First-principles data

Task: estimate the HSE06 result for the (100) surface plane of TiPdNiAu intermetallic in No. 119 (5.8 Å film).
Answer: work function 4.43 eV

Measurements on bulk Ag (Fm-3m) find a band gap of 0 eV (a metal, no gap).
Q: What does r²SCAN+SOC give for a (311)-oriented fcc Ag surface (8.6 Å film)?
A: The calculated band gap is 0.00 eV.